Formula; Symmetry; System; observed; Theory; Remark; Formation enthalpy [eV per atom]
In₄P₂AsSb; #8; -; -; PBE+D3; -; -0.2
L12 TiPt₃; #221; -; -; SevenNet-l3i5 (machine-learned potential); -; -0.9
Co₃Ir₂Si₁₀; #12; -; -; PBEsol; -; -0.6
PbCdSe₂; #156; -; -; PBE; -; -0.5
TlNaH₂O₂; #6; -; -; PBEsol; -; -1.1
ScCl₃ (scandium trichloride); #176; -; ScCl3 (R-3): formation enthalpy -944.8 kJ/mol (298.15 K); PBEsol; -; -2.1
ZrNbIr₂; #38; -; -; r2SCAN; -; -0.8
CdAs; #61; -; -; PBE; -; -0.1
SnCdSeTe; R3m; -; -; rVV10; -; -0.4
MnFeNi6; P4/mmm; -; -; PBEsol; doubtful: it includes the strain energy of another functional's geometry; -0.1
HfSnO₄; #115; -; -; PBE; -; -2.5
rock-salt argentous fluoride; -; -; formation enthalpy -204.6 kJ/mol (rock salt (B1), 298.15 K); PBEsol; -; -0.9
Pd₃Ni₄Ge₄Si; #107; -; -; AM05; doubtful: it includes the strain energy of another functional's geometry; -0.4
TiSiCSn; #160; -; -; vdW-DF-cx; doubtful: it includes the strain energy of another functional's geometry; 0.3
rutile tin(IV) oxide; #136; -; formation enthalpy -138.8 kcal/mol (rutile); r2SCAN; doubtful: it includes the strain energy of another functional's geometry; -1.9
RuW2NbO8; Cmmm; -; -; PBE; -; -1.9
Pb₃HfTi₂O₉; #99; -; -; SevenNet-0 (machine-learned potential); -; -2.4
Ti2NCl; P-6m2; -; -; PBE; -; -1.0
HgGeCl₆; -; atomically thin sheet; -; PET-MAD-S 1.6 (machine-learned potential); -; -0.8
Pt₂Cu₃Al₅; #123; -; -; SevenNet-l3i5 (machine-learned potential); -; -0.5
AlGaN₂; #51; -; -; rev-vdW-DF2; -; -0.6
LiPtIn₂; #225; -; -; PBEsol; -; -0.5
WMo₃Se₂Te₆; #8; -; -; rev-vdW-DF2; -; -0.3
AgVF₅; #62; -; -; PBE+U; -; -2.5